First-principles data

1. (100)-oriented tetragonal Sr2RuNbO6 surface in I4/m, film 8.4 angstroms in thickness: DFT-PBEsol total magnetic moment per atom 0.10 μB per atom
2. (110)-oriented tetragonal TiTaO4 surface in I41md, film 4.7 angstroms in thickness: DFT-PBEsol total magnetic moment per atom 0.17 μB per atom
3. CrSiTeS2, freestanding sheet: WC (remark: not the ground state) total magnetic moment per atom 0.60 μB per atom
4. monoclinic NiPO3 in C2/m, freestanding sheet, 2-layer stack: PBE+U (remark: not the ground state) total magnetic moment per atom 0.40 μB per atom
5. monoclinic CuNi3I8 in C2/m: DFT (LDA) total magnetic moment per atom 0.40 μB per atom
6. cubic MnS in Fm-3m: DFT (LDA) total magnetic moment per atom 1.78 μB per atom
7. (100)-oriented perovskite YCrO3 surface, film 5.6 angstroms in thickness: DFT-r2SCAN (remark: not the ground state) total magnetic moment per atom 0.60 μB per atom
8. rhombohedral Ca2ScRuO6 in R-3: HSE03 total magnetic moment per atom 0.30 μB per atom
9. (111)-oriented L12 Pt3Mn surface, film 4.5 angstroms in thickness: WC total magnetic moment per atom 1.18 μB per atom
10. CrOBr in Pmmn: r2SCAN+rVV10 total magnetic moment per atom 1.00 μB per atom
11. FeNbTe3 in P21/m, sheet, 2 layers: DFT (LDA) total magnetic moment per atom 0.36 μB per atom
12. zircon TbVO4: DFT-PBE total magnetic moment per atom 1.00 μB per atom
13. (11-20)-oriented rhombohedral CrZnTe2 surface in R-3m, film 5.9 angstroms in thickness: DFT (LDA) (remark: not the ground state) total magnetic moment per atom 0.92 μB per atom
14. Hf2Au, (001)-oriented film, roughly 12 Å in thickness, outermost Hf sites occupied by Mn: DFT-PBEsol total magnetic moment per atom 1.49 μB per atom
15. orthorhombic Co4Ni3Cu5 in Pmm2: DFT-r2SCAN total magnetic moment per atom 0.76 μB per atom
16. (0001)-oriented trigonal Fe2Mn surface in P-3m1, film 6.0 angstroms in thickness: RPBE (remark: not the ground state; doubtful) total magnetic moment per atom 0.61 μB per atom
17. ZrVSe4 in Pc, (010) surface, 6.3 Å film: DFT-PBEsol total magnetic moment per atom 0.17 μB per atom
18. TaN, (11-20)-oriented film, roughly 10 Å in thickness, outermost Ta sites occupied by V: DFT-r2SCAN total magnetic moment per atom 0.28 μB per atom
19. V2CoNiGe2 in P-4m2: DFT-PBE total magnetic moment per atom 0.15 μB per atom
20. (100)-oriented tetragonal Fe2PtPd surface in I4/mmm, film 5.7 angstroms in thickness: DFT-PBE total magnetic moment per atom 1.75 μB per atom
21. monoclinic MnCo2ZnF8 in Pm: PBE+U total magnetic moment per atom 0.92 μB per atom
22. hexagonal CsCrF4 in P-62m: DFT-r2SCAN total magnetic moment per atom 0.50 μB per atom
23. Fe3Co, (010)-oriented film, slab thickness ca. 8 Å, Miller indices {110} in the underlying cubic lattice, Pd substitution at the outermost Co positions: DFT (LDA) total magnetic moment per atom 2.21 μB per atom
24. rhombohedral InMnPCl in R3m: rev-vdW-DF2 total magnetic moment per atom 0.68 μB per atom
25. tetragonal SrCo2As2 in I4/mmm: DFT-r2SCAN total magnetic moment per atom 0.27 μB per atom
26. trigonal H2CoO2 in P-3m1, freestanding sheet, 1L: rev-vdW-DF2 total magnetic moment per atom 0.60 μB per atom
27. Co, (111)-oriented film, roughly 8 Å in thickness, outermost Co sites occupied by Rh: DFT-PBE total magnetic moment per atom 1.15 μB per atom
28. NaMnP in P4/nmm, (100) surface, 5.6 Å film: DFT-PBE total magnetic moment per atom 0.78 μB per atom
29. monoclinic FeCo2Ni2Pd3 in Pm: DFT-PBEsol total magnetic moment per atom 1.08 μB per atom
30. VFeCoSi in F-43m: DFT-PBE total magnetic moment per atom 0.49 μB per atom; vs experiment: VFeCoSi (alloy, Fm-3m): saturation moment per atom 0.525 μB (film, 10 K, saturation magnetisation)
31. LiFeAs, (100)-oriented film, roughly 8 Å in thickness, outermost Li sites occupied by Cd: DFT-PBE total magnetic moment per atom 0.64 μB per atom
32. tetragonal FeAg in P4/mmm: DFT (LDA) total magnetic moment per atom 1.41 μB per atom